GGA-PBEsol run on diamond cubic Si (Fd-3m), (110) surface, 5.8 Å film, hydrogen-capped finished: valence band maximum below the vacuum level = 4.84 eV
HSE run on alpha-germanium monosulfide, two-dimensional structure, 4-layer-thick film finished: valence band maximum below the vacuum level = 5.27 eV; vs measured: GeS (orthorhombic layered, Pnma): ionisation energy = 5.74 eV (XPS)